OsTlCl6 (R-3m), neutral Tl vacancy, 32-atom cell; LDA; computed maximum gap around the Fermi energy: 0.411 eV; computed HOMO-LUMO gap: 0.000 eV
VNi₃ (P6₃/mmc, #194); PBEsol; stiffness matrix element C33: 438.9 GPa; stiffness matrix element C44: 75.64 GPa; ν (Hill average): 0.308; polycrystalline longitudinal sound velocity: 6.630 km s⁻¹; transverse sound velocity vt of the polycrystalline aggregate: 3.494 km s⁻¹; Debye temperature derived from elastic moduli: 526.6 K
ZrCuGa (F4̄3m, #216), substitutional Sc impurity at the Zr site (Sc(Zr)), 1 out of 8; r2SCAN+SOC; density of states within about 0.4 eV of the Fermi energy: 0.493 states/eV per atom
SrThBr₆ (Pmma, #51), sheet, 1L nanosheet; rVV10; cleavage energy: 0.29 J/m2
AcPtI, substitutional Br impurity at the I site (Br(I)) in a sheet, doped with 25% bromine; r2SCAN (remark: doubtful); E_vac − E_VBM: 4.91 eV
RuNi2Cu (P4/mmm); MACE-MPA-0 (machine-learned potential); frequency of the lowest Γ-point optical mode (negative values denote imaginary frequencies): 122.6 cm-1
Ga4NP3 (P3m1); B1WC (remark: doubtful: the k-mesh, or the interpolation on it, may be too coarse); computed maximum gap around the Fermi energy: 0.378 eV; computed HOMO-LUMO gap: 0.378 eV
RuPt₄ (I4/m, #87), neutral Pt-site vacancy (V(Pt)), supercell size: 30 atoms; HSE06; density of states within about 0.4 eV of the Fermi energy: 0.861 states/eV per atom
terbium(III) oxide (Tb₂O₃) (P3̄m1, #164), (0001) slab, thickness t = 5.8 Å; PBEsol+SOC; WF: 3.87 eV; vs experiment: Tb2O3 (Ia-3): work function 2.1 eV (apparent (Richardson) work function, thermionic emission)
ScTa₂Ru (Immm, #71), (100) slab, thickness t = 9.5 Å; PBEsol; surface energy γ: 2.75 J/m2
CoCu₇ (P2/m, #10), substitutional Fe impurity at the Cu site (Fe(Cu)) (site 4 of 5), 1 out of 28; r2SCAN+rVV10 (remark: doubtful: it includes the strain energy of another functional's geometry); substitution energy: 0.19 eV
Fe₄Ir, (110) film, t_film ≈ 9 Å, surface ∥ parent {310}_cubic, outermost Fe → Ru; PBEsol+DMFT; long-time d-shell moment in the paramagnet (maximum over sites): 2.392 μ_B; largest equal-time local magnetic moment of any d shell: 2.697 μ_B
stannite Cu2HgSnSe4 (I-42m), Ti substituting for Cu, 1 in 8; HSE06; computed maximum gap around the Fermi energy: 0.212 eV; computed HOMO-LUMO gap: 0.000 eV; vs experiment: undoped Cu2HgSnSe4 (tetragonal, I-42m): band gap 0.17 eV
BaSr₂Fe₂SnO₉ (P3̄m1, #164); HSE06; computed band gap: 0.00 eV
SrV₂O₅ (P2₁/m, #11), substitutional Na impurity at the Sr site (Na(Sr)), 1 out of 4; r2SCAN (remark: doubtful); net spin magnetisation per cell: 0.011 μ_B; maximum local spin moment: 0.760 μ_B
Cu₂CdSnS₃Se (Cm, #8); OFR2; computed maximum gap around the Fermi energy: 0.333 eV; computed HOMO-LUMO gap: 0.050 eV
Ru₆CoRhAl₈ (Cmmm, #65); BEEF-vdW; formation enthalpy: -0.73 eV per atom
Na₂In₂AsP (P1̄, #2); LDA; computed band gap: 0.21 eV
Sr2ZnNBi (P21/m), (010) surface, 6.3 Å film; HSE06 (remark: doubtful); E_vac − E_VBM: 3.92 eV
Ba₄N₂HBr (R3̄m, #166), neutral H-site vacancy (V(H)), supercell size: 32 atoms; r2SCAN; net spin magnetisation per cell: 1 μ_B; maximum local spin moment: 0.044 μ_B
Ga3Al3As2Sb4 (Pmm2), neutral As interstitial, 24-atom cell; r2SCAN; maximum atomic displacement in the host lattice: 1.313 Å
HfSiC2 (Pmc21), neutral Si-on-Hf antisite, 32-atom cell, from the pure elements; SevenNet-0 (machine-learned potential) (remark: doubtful: it relaxed to a cell whose proportions differ from the given one's by over 8%); energy of formation: 0.71 eV
Co₈PdPtNi₄ (Pm, #6); PBEsol; formation enthalpy: 0.06 eV per atom
Ca2MgPAs (Cmc21), (110) surface, 12.2 Å film; HISS; computed band gap: 1.61 eV
wolframite-type MgWO4 (P2/c), Ir substituting for W, 1 in 8; SOGGA11 (remark: doubtful: differences from other cells or methods may come from unequal k-meshes, smearings or other settings); maximum local spin moment: 1.365 μ_B
Hf₄C₂SiGe (P6̄m2, #187), (112̄0) slab, thickness t = 6.5 Å; r2SCAN (remark: doubtful: the cell's symmetry or starting geometry may have kept it from a lower structure); WF: 3.34 eV
Ga₄As₃Bi (P4̄3m, #215), substitutional Sn impurity at the As site (Sn(As)), 1 out of 12; HSE06; computed HOMO-LUMO gap: 0.000 eV
Ru4Al3B2 (P4/mmm); r2SCAN+SOC; density of states within about 0.4 eV of the Fermi energy: 0.255 states/eV per atom
LaY4Se5 (R-3m), (11-20) surface, 6.1 Å film; HSE06; density of states within about 0.2 eV of the Fermi energy: 0.497 states/eV per atom
RhSnTe (P21/c), (001) surface, 12.0 Å film; PET-OMAD-S+D3(BJ) (machine-learned potential); surface energy γ: 1.32 J/m2
tetragonal barium yttrium tantalate, (100) slab, thickness t = 8.9 Å; HSE06; computed band gap: 4.80 eV; vs experiment: bulk Ba2YTaO6 (Fm-3m): band gap 4.6 eV (powder, diffuse reflectance)
PdNi4 (C2/m), (100) surface, 3.6 Å film; PBEsol+DMFT; long-time d-shell moment in the paramagnet (maximum over sites): 0.827 μ_B; largest equal-time local magnetic moment of any d shell: 1.042 μ_B; quasiparticle mass enhancement: 5.871